CoCrS2Br2, 2D form, biaxial in-plane strain ε = -0.8% by PBEsol (remark: doubtful) => E_vac − EF 5.49 eV
InGaNSb (space group P3m1), +2% biaxial strain in the (0001) plane by PBEsol => average DOS within approximately ±0.2 eV of the Fermi level 0.194 states/eV per atom, avg. in-plane stress (+ = tension) 2.550 GPa
WMoS2Te2, sheet by vdW-DF-cx (remark: doubtful) => ionisation energy 4.38 eV
KLiTa2O6 (space group R32) by PBE (remark: doubtful: it includes the strain energy of another functional's geometry) => E_f -2.63 eV per atom
monoclinic intermetallic WAl4 (space group No. 8), under uniaxial strain of +0.5% in the [001] direction by r2SCAN => lattice parameter a 5.237 Å, b-axis length 17.66 Å, unit-cell parameter c 5.225 Å, D_calc 6.106 g/cm³, average nearest-neighbour interatomic distance 2.609 Å, minimum distance from Al to its nearest neighbors 2.540 Å; vs experimental value: unstrained WAl4 (Cm): density = 6.04 g/cm³ (X-ray)
rhombohedral Ga5P4As (space group No. 160) by PBEsol => direction-averaged hole mass mh (harmonic mean) 0.196 m_e
Li2PbSi (space group P63/mmc), at 0.5 GPa by PW91 => average volume per atom 22.5 Å3/atom
hexagonal chromium disilicide (space group No. 181), under uniaxial strain of -1.2% in the [0001] direction by PBEsol => theoretical lowest direct band-gap energy E_dir 0.503 eV; vs experimental value: unstrained CrSi2 (P6222): smallest direct gap = 0.67 eV (optical absorption)
monoclinic TiIrCo2Si4 (titanium iridium cobalt silicide) (space group No. 6), pressure: 4 GPa by PBEsol => lattice parameter a 5.083 Å, b-axis length 3.667 Å, unit-cell parameter c 5.661 Å, D_calc 8.049 g/cm³, average nearest-neighbour interatomic distance 2.391 Å, minimum distance from Ti to its nearest neighbors 2.486 Å
In6GaAs7 (space group R3m), +1% biaxial strain in the (0001) plane, other dimensions held by LDA => strain energy per atom 2.454 meV atom⁻¹, avg. in-plane stress (+ = tension) 1.415 GPa
orthorhombic intermetallic PtAu4 (space group No. 71) by PBE => average DOS within approximately ±0.2 eV of the Fermi level 0.356 states/eV per atom
orthorhombic TiSiGe (space group No. 62) by PBE => average DOS within approximately ±0.4 eV of the Fermi level 0.603 states/eV per atom
MgZn2O3 (space group P3m1), on the lattice of CdZn2O3 by HSE06 => theoretical energy gap 2.70 eV; vs experimental value: MgZn2O3 (alloy, P63mc): band gap = 3.99 eV (film, optical transmission)
ScGa2AlN4 (space group Pm), +2% uniaxial strain along [010] by SevenNet-l3i5 (machine-learned potential) => average volume per atom 12.2 Å3/atom
orthorhombic Sr2BiTaO6 (strontium bismuth tantalum oxide) (space group No. 25) by PBE (remark: doubtful) => electron effective mass m* 2.19 m_e
Co3Ge2 (space group P-6m2), +1.5% uniaxial strain along [0001] by PBE => average DOS within approximately ±0.2 eV of the Fermi level 0.895 states/eV per atom, spin polarization ratio near the Fermi energy -30.38 %, largest local magnetic moment (spin contribution) 0.838 μB